Calculated properties

With r²SCAN, we obtain for a Mg-for-Ir substitution (site 1 of 2) in TaIr (Pmma) (1 of 12 replaced) a lattice constant a of 13.82 Å, a lattice constant b of 2.868 Å, a lattice constant c of 4.834 Å, a mean distance from the doped site to its 12 nearest neighbours of 2.849 Å and a change in volume per atom of 0.696 %.
Calculations on a C-for-P substitution in Ta$_{4}$CoP (I422) (1 of 4 replaced) with r²SCAN yield a lattice constant a of 6.053 Å, a lattice constant c of 4.934 Å, a mean distance from the doped site to its 10 nearest neighbours of 2.502 Å and a change in volume per atom of -1.820 %.
Calculations on Ni$_{2}$AgCu$_{3}$ (P4/mmm) with r²SCAN yield a lattice constant a of 2.686 Å, a density of 9.554 g/cm³, a mean distance to the nearest neighbour of 2.482 Å and a mean distance from Ni to its 12 nearest neighbours of 2.523 Å.
With r²SCAN, we obtain for Na$_{2}$AuCoO$_{4}$ (Amm2) (remark: not the ground state) a lattice constant a of 5.664 Å, a lattice constant b of 3.547 Å, a lattice constant c of 11.03 Å, a density of 5.483 g/cm³, a mean distance to the nearest neighbour of 1.979 Å and a shortest distance between two atoms of 1.826 Å.
With r²SCAN, we obtain for a Si-for-C substitution (next to 3 Ta and 3 Ti) in Ti$_{2}$TaAlC$_{2}$ (P$\bar{3}$m1) (1 of 16 replaced) a lattice constant a of 3.104 Å, a lattice constant c of 18.81 Å, a mean distance from the doped site to its 6 nearest neighbours of 2.327 Å and a change in volume per atom of 2.144 %.
Calculations on Pt$_{2}$SSe$_{3}$ (P2$_{1}$/m) with r²SCAN+D3(BJ) yield a lattice constant a of 5.263 Å, a lattice constant b of 7.352 Å, a lattice constant c of 6.373 Å, a density of 8.876 g/cm³, a mean distance to the nearest neighbour of 2.451 Å and a β of the conventional cell of 90.07 °.
With HSE06, we obtain for Zr$_{3}$GeO$_{8}$ (I$\bar{4}$2m) a lattice constant a of 5.000 Å and a lattice constant c of 10.45 Å. As measured, Zr3GeO8 (I-42m) has a = 5.005, c = 10.452 Å (diffraction).
With r²SCAN, we obtain for ZrPd$_{14}$In (P4/mmm) a lattice constant a of 5.613 Å and a lattice constant c of 7.861 Å.
Calculations on BaPbRhGe$_{2}$ (Fmm2) with r²SCAN yield a lattice constant a of 6.657 Å, a lattice constant b of 6.662 Å, a lattice constant c of 10.73 Å, a density of 8.273 g/cm³, a mean distance to the nearest neighbour of 2.746 Å and a mean distance from Pb to its 5 nearest neighbours of 2.905 Å.
With r²SCAN+D3(BJ), we obtain for Hf$_{2}$Zr$_{2}$TiSe$_{10}$ (P3m1) a lattice constant a of 3.729 Å and a lattice constant c of 30.74 Å.
With r²SCAN, we obtain for Pd substituting for Sc in rock-salt ScN (Fm-3m) (1 in 16) a lattice constant a of 4.489 Å, a mean distance from the doped site to its 6 nearest neighbours of 2.294 Å and a change in volume per atom of -0.599 %.
With r²SCAN, we obtain for Hf$_{3}$Mo$_{2}$Pd (Cmmm) a lattice constant a of 4.747 Å, a lattice constant b of 13.81 Å, a lattice constant c of 3.302 Å, a density of 12.79 g/cm³, a mean distance to the nearest neighbour of 2.821 Å and a shortest distance between two atoms of 2.811 Å.
With r²SCAN, we obtain for a Pb-for-Al substitution in Al$_{4}$PAsSb$_{2}$ (I$\bar{4}$) (1 of 16 replaced) a lattice constant a of 5.923 Å, a lattice constant c of 11.78 Å, a mean distance from the doped site to its 4 nearest neighbours of 2.839 Å and a change in volume per atom of 2.249 %.
With PBEsol, we obtain for C substituting for Al in Al6Ge5 (R-3c) (2.78% C) a lattice constant a of 11.38 Å, a lattice constant c of 11.54 Å and a change in volume per atom of -1.563 %.
Calculations on a Cl-for-N substitution in Ba$_{3}$FeN$_{3}$ (P6$_{3}$/m) (1 of 12 replaced) with PBEsol yield a lattice constant a of 8.052 Å, a lattice constant c of 5.570 Å, a mean distance from the doped site to its nearest neighbour of 2.304 Å and a change in volume per atom of 3.893 %.
Calculations on a S-for-O substitution (next to 2 Fe and 2 Ti) in FeTi$_{2}$O$_{5}$ (iron dititanate) (P$\bar{1}$) (1 of 20 replaced) with r²SCAN yield a lattice constant a of 5.240 Å, a lattice constant b of 5.681 Å, a lattice constant c of 7.139 Å, a mean distance from the doped site to its 4 nearest neighbours of 2.331 Å and a change in volume per atom of 3.758 %.
Calculations on Cs3LaI6 (P42/m) with HSE06 yield a lattice constant a of 10.79 Å and a lattice constant c of 8.919 Å.
Calculations on Al substituting for As in Ni7GaAs2 (I4/mmm) (1 in 10) with r²SCAN yield a lattice constant a of 3.644 Å, a lattice constant c of 18.54 Å, a mean distance from the doped site to its 8 nearest neighbours of 2.369 Å and a change in volume per atom of -0.031 %.
With PBEsol, we obtain for Pd$_{7}$PbAs$_{2}$ (Fmmm) a lattice constant a of 5.700 Å, a lattice constant b of 5.702 Å, a lattice constant c of 20.23 Å, a density of 11.14 g/cm³, a mean distance to the nearest neighbour of 2.559 Å and a mean distance from Pb to its 12 nearest neighbours of 2.886 Å.
Calculations on Ca$_{2}$WO$_{5}$ (C2) with r²SCAN yield a lattice constant a of 10.61 Å, a lattice constant b of 4.232 Å, a lattice constant c of 6.529 Å, a density of 4.713 g/cm³, a mean distance to the nearest neighbour of 1.968 Å and a β of the conventional cell of 124.2 °.
Calculations on VGe (P2$_{1}$3) with r²SCAN yield a lattice constant a of 4.843 Å, a density of 7.226 g/cm³, a mean distance to the nearest neighbour of 2.448 Å and a shortest distance between two atoms of 2.448 Å.
With r²SCAN, we obtain for moganite (silicon dioxide) (C2/c) a lattice constant a of 13.79 Å, a lattice constant b of 4.867 Å and a lattice constant c of 8.714 Å.
Calculations on a C-for-N substitution (next to 6 Sc) in Sc$_{2}$In$_{2}$GaN$_{5}$ (R3m) (20% C substitution) with r²SCAN yield a lattice constant a of 3.208 Å, a lattice constant c of 39.76 Å, a mean distance from the doped site to its 6 nearest neighbours of 2.340 Å and a change in volume per atom of 2.419 %.
With r²SCAN, we obtain for LaAuGa$_{2}$ (C2/m) a lattice constant a of 7.533 Å, a lattice constant b of 4.352 Å, a lattice constant c of 5.969 Å, a density of 8.895 g/cm³, a mean distance to the nearest neighbour of 2.765 Å and a mean distance from Ga to its 10 nearest neighbours of 2.979 Å.
With r²SCAN, we obtain for Pd substituting for W in hP12-WB2 (P63/mmc) (25% Pd) a lattice constant a of 3.000 Å, a lattice constant c of 14.26 Å, a mean distance from the doped site to its 10 nearest neighbours of 2.482 Å and a change in volume per atom of 1.456 %.
With r²SCAN, we obtain for Hf3TiS8 (P2) a lattice constant a of 5.679 Å, a lattice constant b of 7.168 Å and a lattice constant c of 6.284 Å.
Calculations on Au$_{14}$CuGe (Amm2) with r²SCAN yield a lattice constant a of 9.488 Å, a lattice constant b of 6.077 Å and a lattice constant c of 9.572 Å.
Calculations on Sc$_{3}$PtZn$_{3}$Si$_{2}$ (P31m) with r²SCAN yield a lattice constant a of 6.571 Å and a lattice constant c of 4.045 Å.
With r²SCAN, we obtain for a Sb-for-Si substitution in linzhiite (iron disilicide) (1 of 36 replaced) a lattice constant a of 2.693 Å, a lattice constant c of 5.129 Å, a mean distance from the doped site to its 5 nearest neighbours of 2.486 Å and a change in volume per atom of 1.394 %.
Calculations on CuCd$_{6}$InO$_{8}$ (P$\bar{4}$2m) with r²SCAN yield a lattice constant a of 5.172 Å and a lattice constant c of 9.299 Å.
Calculations on a W-for-Ti substitution in Ti$_{2}$GaN MAX phase (1 of 16 replaced) with r²SCAN yield a lattice constant a of 2.990 Å, a lattice constant c of 13.29 Å, a mean distance from the doped site to its 3 nearest neighbours of 2.136 Å and a change in volume per atom of -0.293 %.
Calculations on RbAgSiF$_{6}$ (P312) with r²SCAN yield a lattice constant a of 5.775 Å and a lattice constant c of 5.312 Å.